DFT results

At the DFT (PBE) level, Ti₂PtPdSi₄ (Pm) shows a volume of 15 Å³/atom.
According to DFT (PBE), MnPdNi6 (P4/mmm) has a volume of 12 Å³/atom.
According to PET-OMat-S (machine-learned potential), SnSiO4 (Cmmm) has a volume of 10 Å³/atom.
At the DFT (PBE) level, TiSiO₄ (F4̄3m) shows a volume of 21 Å³/atom.
According to optB88-vdW, Al₂AsSb (P3m1) has a volume of 27 Å³/atom.
According to DFT (LDA), SiGe₅P₈ (Pm) has a volume of 22 Å³/atom.
At the PBE+D3 level, Bi2IBr (Cm) shows a volume of 37 Å³/atom.
According to PET-MAD-S 1.6+D3(BJ) (machine-learned potential), MgScSe2I (I-4m2) has a volume of 29 Å³/atom.
According to DFT (PBE), α-cristobalite SiO2 (P41212) (+1% uniaxial strain along [110]) (remark: doubtful: the reference from which the result counts may be unsound) has a volume of 14 Å³/atom. In experiments on unstrained SiO2 (P41212), the volume is 14.27 Å³/atom (296 K, diffraction).
At the DFT (PBE) level, Ga6Al2NP7 (Pm) shows a volume of 20 Å³/atom.
At the DFT (PBEsol) level, SnC (P63mc) (+1% biaxial strain in the (0001) plane) shows a volume of 16 Å³/atom.
According to PET-MAD-S 1.6 (machine-learned potential), GeSiCSn (Cm) (+1.5% biaxial strain in the (001) plane) has a volume of 19 Å³/atom.
At the rev-vdW-DF2 level, hcp Sn (P6₃/mmc) shows a volume of 29 Å³/atom. As measured, Sn (I41/amd) has a volume of 27.05 Å³/atom (diffraction).
According to DFT (PBEsol), W₃GeSi₅ (Fmm2) (at 10 GPa) has a volume of 13 Å³/atom.
According to SevenNet-0 (machine-learned potential), ZnSiO₃ (Ibam) (+1% uniaxial strain along [010]) has a volume of 14 Å³/atom. In experiments on unstrained ZnSiO3 (C2/c), the volume is 11.05 Å³/atom (diffraction).
According to DFT (LDA), HfTi₃O₈ (C222) (+1.5% uniaxial strain along [100]) has a volume of 12 Å³/atom.
At the MEAM (force field) level, delta-TiN (+2.4% biaxial strain in the (111) plane) shows a volume of 10 Å³/atom. Measurements on unstrained TiN (Fm-3m) find a volume of 9.49 Å³/atom (diffraction).
At the rev-vdW-DF2 level, SnTiMoS₆ (Cm) shows a volume of 20 Å³/atom.
According to DFT (PBEsol), Bi2O2Se (I4/mmm) has a volume of 18 Å³/atom. Measurements on it find a volume of 18.49 Å³/atom (diffraction).
At the DFT (PBE) level, Mn4NiGe (P4/mcc) shows a volume of 13 Å³/atom.
At the MACE-MPA-0 (machine-learned potential) level, Ba₃HfSnO₇ (I4mm) shows a volume of 16 Å³/atom.
According to PET-OMat-S+D3(BJ) (machine-learned potential), Ge3Si3N8 (C2) (-1.2% uniaxial strain along [001]) has a volume of 10 Å³/atom.
At the DFT (PBE) level, ReO3-type MoO₃ (Pm3̄m) (remark: doubtful) shows a volume of 14 Å³/atom. Experimentally, MoO3 (Pnma) has a volume of 12.68 Å³/atom (diffraction).
According to SevenNet-l3i5 (machine-learned potential), Sc2GaAlO6 (P-6m2) (-1% biaxial strain in the (0001) plane) has a volume of 11 Å³/atom.
At the PET-OMAD-S (machine-learned potential) level, SnAsGe₂ (Pmm2) (at 4 GPa) shows a volume of 20 Å³/atom.
According to DFT (PBE), Hg2Zn2S3Se (P3m1) (+1.2% biaxial strain in the (11-20) plane) has a volume of 25 Å³/atom.
According to DFT (PBEsol), HfWTi₂O₈ (Pm) has a volume of 11 Å³/atom.
At the PET-MAD-S 1.6 (machine-learned potential) level, TiMoAl₆ (Cmmm) shows a volume of 15 Å³/atom.
According to DFT (LDA), CdZnSeTe (Pmm2) (-2% biaxial strain in the (001) plane) has a volume of 26 Å³/atom.
At the DFT (PBEsol) level, Cs₃Rb₅O₄ (Cm) (Cm order with 42% unlike pairs) shows a volume of 32 Å³/atom.
At the DFT (PBE) level, YCo₆Ge₆ (P6/mmm) shows a volume of 14 Å³/atom.
According to DFT (PBEsol), CdB₂HfO₆ (R3̄) (at 1.5 GPa) has a volume of 11 Å³/atom.